We ran LDA on TaCoNi2Al4 (space group P4/mmm, No. 123) and found that its volume is 13 Å³ per atom.
We ran PET-MAD-S 1.6+D3(BJ) (machine-learned potential) on C18H10Cl2N2O4 (space group P21/c, No. 14) (P = 6 GPa) and found that its volume is 8 Å³ per atom. Experiment gives C18H10Cl2N2O4 (P21/c) at ambient pressure a volume of 10.73 Å³/atom (305 K, diffraction).
When Na3NbS2Se2 (space group Cmm2, No. 35) is calculated with PBEsol, the volume is 43 Å³ per atom.
We ran HISS on Heusler MnCo2Ge (remark: doubtful) and found that its volume is 14 Å³ per atom.
We ran r2SCAN on ErV2 (space group P6/mmm, No. 191) and found that its volume is 18 Å³ per atom.
We ran PBEsol on CdBe3S3Se (space group Pmm2) and found that its volume is 17 Å³ per atom.
We ran r²SCAN+rVV10 on TiNb3Se8 (space group P-3m1, No. 164) and found that its volume is 22 Å³ per atom.
We ran PBEsol on ordered Nb0.8Ta0.2W (space group P4/mmm, No. 123) and found that its volume is 16 Å³ per atom.
When Ba2Ca2SbBiS (space group I4mm, No. 107) is calculated with MACE-MPA-0+D3(BJ) (machine-learned potential), the volume is 35 Å³ per atom.
When Sc5RhZn4 (space group P4/mmm, No. 123) is calculated with PBEsol, the volume is 18 Å³ per atom.
When Ni2PtAl3 (space group P3m1, No. 156) ((10-10) in-plane biaxial strain of -0.5%) is calculated with HSE06, the volume is 13 Å³ per atom.
When ordered ZnS0.75Te0.25 (space group R3m, No. 160) (P = 4 GPa) is calculated with HSE06, the volume is 21 Å³ per atom.